Calculated properties

We ran GGA-PBE on zincite (ZnO) and found that its mean atomic volume is 12.4 A^3/atom. Experimentally, it has a volume of 11.90 Å³/atom (293 K, diffraction). We ran r²SCAN on rock-salt InSe (No. 225) and found that its mean atomic volume is 25.2 A^3/atom.